Computed values

According to WC, ScNb₄Fe₅ [P4/mmm, no. 123] has a V/N of 14.1 Å³/atom.
According to r²SCAN, Mg₂Sn₂SiO₈ [C2/m, no. 12] has a V/N of 11.3 Å³/atom.
At the HSE level, Pt₁₀FeNi [P2/m, no. 10] (remark: not the ground state; doubtful) shows a V/N of 15.0 Å³/atom.
At the PET-OMat-S (machine-learned potential) level, Fe₃Co₄Ga [P4/mmm, no. 123] shows a V/N of 11.7 Å³/atom.
According to HSE06+D3(BJ), C₁₈H₁₀Br₂N₂O₄ [P2₁/c, no. 14] (at 1 GPa) has a V/N of 10.7 Å³/atom. Experimentally, C18H10Br2N2O4 (P21/c) at ambient pressure has a volume of 11.87 Å³/atom (293 K, diffraction).
According to MACE-MPA-0 (machine-learned potential), ZrPt₃Ge₄ [Pm, no. 6] has a V/N of 17.7 Å³/atom.
At the GGA-PBEsol level, MgIn₂ [I4/mmm, no. 139] (+3% uniaxial strain along [110]) shows a V/N of 23.6 Å³/atom.
According to SevenNet-l3i5 (machine-learned potential), Ti₄Co₂AuIn₄ [P2/m, no. 10] has a V/N of 17.9 Å³/atom.